Within PBEsol, a (001)-oriented surface of orthorhombic Cr5C4N [Amm2, #38] (no spin) is found to have a specific surface energy of 3.8 J m⁻².
cubic Sm-Pd-Bi compound SmPd2Bi [Fm-3m, #225] (compare: mixture) was studied in PBEsol against the same mixture, where its PBEsol decomposition energy ΔE_decomp (compound minus competing-phase mixture) equals 85 meV per atom.
Within PBEsol, a (011)-oriented surface of orthorhombic Ag-Cd-In compound Ag3Cd3In [Ama2, #40] is found to have a specific surface energy of 0.8 J m⁻².
tetragonal thallium copper sulfide (TlCuS) [P4/nmm, #129] (temperature: 900, bands: hse06, carriers: electrons, doping: 19) was studied in r²SCAN's bands fitted to HSE06's (with spin-orbit coupling), where its energy gap E_g of the band structure used, at the HSE06+SOC level equals 0.67 eV.
monoclinic sodium copper aluminum telluride (NaCuAl2Te4) [C2/m, #12] was studied in r²SCAN+rVV10, where its largest longitudinal-mode acousto-optic figure of merit equals 224.05 10⁻¹⁵ s³/kg, its Brillouin figure (n⁷p²/ρv)_max equals 1865.8 10⁻⁹ m² s/kg, its pressure coefficient of the mean refractive index equals 38.11 10⁻³ per GPa and its maximum stress-optic constant C equals 109.4 per TPa.
tetragonal Y2Ag7O2IBr7Cl [I4mm, #107] was studied in r2SCAN, where its enthalpy of formation equals -1.3 eV per atom.
A (110)-oriented surface of orthorhombic Cu-Ag compound Cu7Ag [Pmmm, #47] was studied in r2SCAN, where its specific surface energy equals 1.4 J m⁻².
rock-salt BaO [Fm-3m, #225] was studied in r2SCAN, where its shear modulus μ equals 37 GPa and its Young's modulus (Y) equals 96 GPa. As measured, it has a shear modulus of 35.4 GPa.
tetragonal sodium neodymium arsenide (Na3NdAs) [P4/nmm, #129] was studied in r2SCAN, where its ρ(300 K) equals 24 μΩ-cm.
Ag2MgTe2 [P-3m1] was studied in HSE06, where its minimum direct CB1–CB2 splitting near the CBM (HSE06, up to 5 eV) equals 1.85 eV and its HSE06 DOS effective mass m*_d (electron or hole, whichever is larger) equals 1.70 m₀.
A (01-11)-oriented surface of trigonal Fe-Ni compound Fe2Ni [P-3m1, #164] was studied in r2SCAN, where its work function equals 4.9 eV.
Within G0W0 with spin-orbit coupling, zinc-blende GaN is found to have a calculated bandgap of 3.3 eV. In experiments on GaN (F-43m), the band gap is 3.28 eV (zinc blende, direct).